1. Al2AsP in P-4m2: r2SCAN with independent particles and HSE06's gap, at 589 nm double refraction at 589 nm (if that is longer than the direct-gap wavelength) 0.008, n at 589 nm (for ħω < direct Eg) 2.96
2. ZrHfSb(210) slab in Pnma, #62: r2SCAN electron work function 3.98 eV
3. BeZnTe2 in I-42d, #122: r2SCAN calculated density 5.37 g/cm3, energy relative to competing phases 7 meV per atom, atomisation energy per atom 2.96 eV atom⁻¹
4. BiBa2SbO6 in R-3, #148: r2SCANh low-frequency dielectric constant 30.2
5. CoCu2SiO5 in C2/m, #12: r2SCAN+U bulk elastic modulus 127 GPa
6. orthorhombic SiP2 in Pbam, #55: r2SCAN+rVV10 G 19 GPa, elastic modulus 45 GPa
7. CuCsO2 in Cmcm, #63: Boltzmann equation in r2SCAN+U κC/(κP + κC) at T = 300 K (r2SCAN+U phonon BTE) 5.85 %, lattice thermal conductivity anisotropy κ_max/κ_min at 300 K (r2SCAN+U, BTE) 10.78, lattice thermal conductivity along the least conductive direction at 300 K (BTE, r2SCAN+U) 1.08 W m-1 K-1, mean relative phonon linewidth at 300 K (BTE, r2SCAN+U) 4.11 %, r2SCAN+U BTE lattice thermal conductivity κ_lat at 300 K, averaged over x, y and z 4.62 W m-1 K-1
8. InYSe3 in R3m, #160: a photodiode's simulation (drift-diffusion, with HSE06's gap and carriers and r2SCAN+rVV10's spectrum) photodetector bandwidth 8.45 GHz, bandwidth-efficiency product (BEP) 2.16 GHz, saturation photocurrent density 2898.8 A/cm², QE at 850 nm 26 %
9. CaMg2Sb2 in P-3m1: TASK calculated Eg,dir^TASK − Eg,fund^TASK 1.14 eV
10. W3Ta(331) slab in Fm-3m, #225: r2SCAN electron work function 4.41 eV
11. L-Mg2NF: Boltzmann equation in r2SCAN+rVV10 fractional contribution of intermode tunnelling to κph at T = 300 K from the phonon Boltzmann equation in r2SCAN 3.53 %, κph anisotropy ratio (max/min, 300 K, r2SCAN-BTE) 1.57, lattice contribution to the thermal conductivity along the least conducting axis at 300 K, calculated by solving the BTE with the r²SCAN functional 10.63 W m-1 K-1, average phonon linewidth-to-frequency ratio at 300 K from the Boltzmann transport equation with r2SCAN 2.00 %, average lattice thermal conductivity at 300 K from the Boltzmann transport equation with r2SCAN 14.67 W m-1 K-1
12. In2Sn3Bi2 in Pnnm: Meep, on r2SCAN+rVV10 dense L/S contrast of the mask 93.7 %, mask's best-focus shift between two pitches 19.4 nm
13. wurtzite-stannite Cu2ZnGeS4 in Pmn21: Boltzmann equation in r2SCAN fractional contribution of intermode tunnelling to κph at T = 300 K from the phonon Boltzmann equation in r2SCAN 2.00 %, κph anisotropy ratio (max/min, 300 K, r2SCAN-BTE) 1.21, lattice contribution to the thermal conductivity along the least conducting axis at 300 K, calculated by solving the BTE with the r²SCAN functional 7.67 W m-1 K-1, average phonon linewidth-to-frequency ratio at 300 K from the Boltzmann transport equation with r2SCAN 2.61 %, average κL (r2SCAN, 300 K) 8.65 W m-1 K-1
14. wurtzite-derived Mg2SbN3, temperature: 300: Boltzmann equation in PET-MAD, on a structure that the potential relaxed and DFT didn't off-diagonal share of the lattice thermal conductivity at 300 K in an MLIP-based BTE calculation 0.41 %, four-phonon scattering rate normalized to the total rate for heat-carrying phonons at 300 K (BTE with MLP force constants) 2.2 %, Λ at κ_cum/κL = 0.5 (MLP-based phonon BTE, 300 K) 237.4 nm, phonon thermal conductivity along a at 300 K from the BTE with MLIP force constants 36.39 W m-1 K-1, MLIP-based phonon thermal conductivity in the b direction at 300 K from Boltzmann transport theory 42.55 W m-1 K-1, lattice thermal conductivity κL in the c direction at 300 K from the phonon BTE with a machine learning interatomic potential 47.22 W m-1 K-1
15. LiFeGe2O6 in C2/c: r2SCAN+U G 52 GPa, elastic modulus 132 GPa
16. Bi4Au3Lu3 in I-43d, #220, temperature: 300, mass of: Lu, mass: 150.4: Boltzmann equation in the hybrid HSE06, with Lu's mass set to 150.4 wave-like tunneling fraction of κL at 300 K from the HSE06 Boltzmann transport equation with one element's atomic mass altered 16.15 %, four-phonon scattering fraction for heat-carrying phonons at 300 K (BTE, HSE06, one element's mass changed) 6.3 %, phonon mean free path at 50% cumulative lattice thermal conductivity at 300 K (BTE, HSE06, one element's mass changed) 29.0 nm, lattice thermal conductivity along the a axis at 300 K from the Boltzmann transport equation using HSE06, with the mass of one element altered 0.89 W m-1 K-1, b-axis lattice thermal conductivity κ_lat at 300 K with mass substitution on one element (HSE06, phonon BTE) 0.89 W m-1 K-1, HSE06 phonon thermal conductivity in the c direction at 300 K from the Boltzmann transport equation with the mass of one atomic species changed 0.89 W m-1 K-1
17. SrMgCrP2O8 in P-1, #2: r2SCAN bulk elastic modulus 90 GPa
18. CoY3O6 in R-3, #148: r2SCAN formation energy -3.18 eV atom⁻¹
19. InAlN2 in Pna21: r2SCAN G 90 GPa, elastic modulus 230 GPa
20. Al2MgTe4 in I-4, #82, temperature: 300, carriers: electrons, doping: 19: AMSET, without screening, in r2SCAN with spin-orbit coupling n-type carrier mobility at 300 K computed with AMSET 80 cm²/(V s), n-type Seebeck coefficient S (10¹⁹ cm⁻³, 300 K, AMSET) -317 μV/K, AMSET power factor at 300 K and optimal electron doping 13.2 μW/(cm K²)
21. TaZn2N3 in Cmc21, #36: a fit to the RPA's screening (on r2SCAN's bands) reciprocal screening length 1.39 Å⁻¹
22. LuCoO3 perovskite in Pnma: Meep, on r2SCAN with the gap of HSE06 wire grid polarizer contrast ratio at 365 nm 2.7 dB, transmittance of the wire-grid polariser at a wavelength of 365 nm 92 %
23. NiTeO3(001) slab in Pnma, #62: r2SCAN ionisation energy 5.67 eV
24. NiZr2Si in P21/m, #11: phonons alone in r2SCAN, at 300 K mean free path of conduction electrons at 300 K with the r2SCAN meta-GGA 2.8 nm
25. Ga4V2O9 in C2/m: r2SCAN+U magnetization M 0.00 Bohr magnetons per atom
26. MnGeO3 ilmenite: r2SCAN volume 10.4 A^3/atom [measured: MnGeO3 (Pbca): volume 12.07 Å³/atom (diffraction)]
27. TaCuK2Se4 in Fddd, #70: HSE06 calculated minimum direct band gap 2.97 eV
28. NbLa2KO6 in C2/m, #12: HSE06 calculated minimum direct band gap 5.32 eV, calculated fundamental gap including spin–orbit effects 5.30 eV, calculated density 5.33 g/cm3, energy relative to competing phases -27 meV per atom
29. Zn3Ti2O7 in Cmc21, (401) surface: r2SCAN surface energy 1.21 J m-2
30. AlAgGeTe4 in I-4, #82: phonons at Γ and the response to a field (r2SCAN+rVV10) static relative permittivity supplied to AMSET 12.2, effective POP energy 21 meV
31. Al9CaSr4 in R-3m, #166: r2SCAN bulk elastic modulus 46 GPa
32. CaBa2Ge2N2(101) slab in P21/m, #11: r2SCAN electron work function 2.14 eV